Calculations on ZnGa2GeN4 [Pmn21] with DD-r2SCANH with spin-orbit coupling yield a calculated band gap of 3.64 eV. Experimentally, ZnGa2GeN4 (alloy, P63mc) has a band gap of 3.02 eV.
Calculations on orthorhombic BaCaSn [Pnma, no. 62] with HSE06 yield a calculated band gap of 0.63 eV.
With r2SCAN, we obtain for cubic InNbO3 [Fd-3m, no. 227] a calculated band gap of 0.00 eV.
Calculations on VIn7Ga8Sb16 [I-42m] with HSE06 yield a calculated band gap of 0.88 eV.
Calculations on tetragonal La3Nb2N6 [I4/mmm, no. 139] with r2SCAN yield a calculated band gap of 0.00 eV.
With HSE06, we obtain for orthorhombic Sr2TaO3N [Immm, no. 71] a calculated band gap of 1.84 eV.
With HSE06, we obtain for rhombohedral Y2CS [R-3m, no. 166] a calculated band gap of 0.40 eV.
Calculations on CaZr4S8 [R-3m] with HSE06 yield a calculated band gap of 0.00 eV.
With HSE06, we obtain for triclinic CuMg7In8F40 [P-1, no. 2] a calculated band gap of 4.85 eV.
With r2SCAN+U, we obtain for Sr2GdMoO6 [P21/c] a calculated band gap of 1.01 eV.
With HSE06, we obtain for monoclinic Pr3Si2S8I [C2/c, no. 15] (remark: 4f levels left out) a calculated band gap of 3.51 eV.
With HSE06, we obtain for tetragonal BeCN2 [I-4m2, no. 119] a calculated band gap of 5.02 eV.
Calculations on triclinic C6H12O8·H2O [P-1, no. 2] with HSE06 yield a calculated band gap of 7.23 eV.
Calculations on orthorhombic Rb2Cu2SnTe4 [Fmm2, no. 42] with HSE06 yield a calculated band gap of 0.91 eV.
Calculations on rhombohedral InTaO3 [R-3, no. 148] with HSE06 yield a calculated band gap of 1.34 eV.
Calculations on tetragonal NaCu7P8N16 [I-4, no. 82] with B3LYP yield a calculated band gap of 4.04 eV.